Simulation summary

compound, symmetry, system, experiment, method, remark, result
Ru2Ni6Si3Ge, Pm, +1% biaxial strain in the (100) plane, -, r²SCAN, -, N(E) within ~0.4 eV of EF 0.591 states/eV per atom; E(ε) − E(0) 2.134 meV/atom; average in-plane stress (tensile positive) 2.807 GPa
cubic ScB₁₂, -, 6 GPa, -, SCAN, -, N(E) within ~0.4 eV of EF 0.075 states/eV per atom
tetragonal CaMnRuGe₂, I4̄m2, 120° spin-spiral state, -, AM05, -, N(E) within ~0.4 eV of EF 0.683 states/eV per atom; maximum local spin moment 2.614 Bohr magnetons; energy relative to the ferromagnetically initialized state 151.6 meV per Mn atom
monoclinic La₄AgS₇, C2/m, (010) plane strained biaxially by -1.2%, -, HSE, "doubtful: a missing or small moment may come from starting with too little spin, or none", N(E) within ~0.4 eV of EF 0.034 states/eV per atom
cubic LaCu₃O₄, Pm3̄n, 12 GPa, -, r²SCAN, -, N(E) within ~0.4 eV of EF 0.385 states/eV per atom
orthorhombic Ag₂BiSbSe₄, Cmme, -, -, LDA, -, N(E) within ~0.4 eV of EF 0.208 states/eV per atom
monoclinic FeGaO₄, P2₁/c, keeping the RuGaO₄ lattice, -, r²SCAN, -, N(E) within ~0.4 eV of EF 0.187 states/eV per atom; spin polarization around the Fermi energy -24.29 %; maximum local spin moment 2.555 Bohr magnetons
monoclinic Sr₂CaMgCu₄Sb₄, C2/m, -, -, HSE, -, N(E) within ~0.4 eV of EF 0.053 states/eV per atom
rhombohedral La₂NiAlO₆, R3̄, ferromagnetic configuration, -, r²SCAN, -, N(E) within ~0.4 eV of EF 0.208 states/eV per atom; spin polarization around the Fermi energy 99.67 %; maximum local spin moment 0.996 Bohr magnetons
monoclinic TaNb₃As₄, P2₁/m, 3 GPa, -, GGA-PBEsol, -, N(E) within ~0.4 eV of EF 0.468 states/eV per atom
trigonal HfZr₃Se₆Te₂, P3m1, 4.5 GPa, -, rev-vdW-DF2, -, N(E) within ~0.4 eV of EF 0.260 states/eV per atom
rhombohedral PbSi₆C₃Ge₄, R3m, -, -, HSE, -, N(E) within ~0.4 eV of EF 0.050 states/eV per atom
tetragonal Zr₄NO, I4₁md, -1% strain applied along the [001] axis, -, TPSS, "doubtful: the average over energy may be far from the value at the Fermi level itself, and can even change the other way", N(E) within ~0.4 eV of EF 0.497 states/eV per atom
orthorhombic Hf₇AlC₂N₂, Pmm2, "+3% equibiaxial strain in (001), other strain components zero", -, LAK, -, N(E) within ~0.4 eV of EF 0.449 states/eV per atom
Ta2TiSiC4, P3m1, P3m1 order with 40% unlike pairs, -, v2-sregTM, -, N(E) within ~0.4 eV of EF 0.395 states/eV per atom
cubic MnGa₄, Im3̄m, -, "ordered moment 0.8 μB (for Mn, at 1.5 K, by neutron powder diffraction, on a polycrystal)", LDA, -, N(E) within ~0.4 eV of EF 0.515 states/eV per atom; maximum local spin moment 0.842 Bohr magnetons
tetragonal Fe₃CoPd₂Ni₆, P4mm, "+1.5% equibiaxial strain in (110), other strain components zero", -, r²SCAN, -, N(E) within ~0.4 eV of EF 0.627 states/eV per atom; spin polarization around the Fermi energy -48.50 %; maximum local spin moment 3.337 Bohr magnetons; E(ε) − E(0) 7.350 meV/atom; average in-plane stress (tensile positive) 6.464 GPa
trigonal TiMo₃S₆Te₂, P3m1, (0001) plane strained biaxially by +1.6%, -, LDA, -, N(E) within ~0.4 eV of EF 0.249 states/eV per atom
orthorhombic TiHf₂VO₈, C222, (100) plane strained biaxially by -1%, -, WC, -, N(E) within ~0.4 eV of EF 0.282 states/eV per atom; spin polarization around the Fermi energy 94.12 %; maximum local spin moment 0.914 Bohr magnetons
rhombohedral Sc₈AsP₃Te₄, R3̄m, -, -, HISS, -, N(E) within ~0.4 eV of EF 0.332 states/eV per atom
rhombohedral Ba₂CoB₂O₆, R3̄m, (0001) plane strained biaxially by +3.6%, -, optB88-vdW, "doubtful: the average over energy may be far from the value at the Fermi level itself, and can even change the other way", N(E) within ~0.4 eV of EF 0.329 states/eV per atom
trigonal NbW₃Se₇Te, P3m1, -, -, HSE06+D3(BJ), -, N(E) within ~0.4 eV of EF 0.229 states/eV per atom
trigonal Zr₂Pt₃S₃Se₇, P3m1, -, -, rev-vdW-DF2, -, N(E) within ~0.4 eV of EF 0.210 states/eV per atom
W2Re3S6Se4, Cm, -, -, r²SCAN+D3(BJ), -, N(E) within ~0.4 eV of EF 0.327 states/eV per atom
RuPd3Ir2Si3, Amm2, -, -, HSE12s+SOC, -, N(E) within ~0.4 eV of EF 0.452 states/eV per atom
milotaite (PdSbSe), -, -, -, AM05, -, N(E) within ~0.4 eV of EF 0.418 states/eV per atom
rhombohedral Y₂Zn₁₇, R3̄m, (0001) plane strained biaxially by +1.2%, -, BEEF-vdW, -, N(E) within ~0.4 eV of EF 0.273 states/eV per atom; E(ε) − E(0) 2.150 meV/atom; average in-plane stress (tensile positive) 1.944 GPa
CoSbS, P21/c, -, -, GGA-PBEsol, -, N(E) within ~0.4 eV of EF 0.295 states/eV per atom
Ti2CN, P-3m1, P-3m1 order with 100% unlike pairs, -, GGA-PBEsol, -, N(E) within ~0.4 eV of EF 0.417 states/eV per atom; energy per atom referenced to the P3̄m1-ordered phase with 33% unlike pairs 14.74 meV/atom
orthorhombic HfTaW₆S₁₂Se₄, Imm2, 2 GPa, -, rVV10, -, N(E) within ~0.4 eV of EF 0.209 states/eV per atom
hexagonal Mg₃Y₃RhCuZn, P6̄2c, shear strain of +1.12% between the [11̄00] and [112̄0] directions, -, r²SCAN, -, N(E) within ~0.4 eV of EF 0.679 states/eV per atom; E(ε) − E(0) 0.195 meV/atom; shear stress component 0.271 GPa
tetragonal LuNi₂Ge₂, I4/mmm, -, -, mBEEF, -, N(E) within ~0.4 eV of EF 0.612 states/eV per atom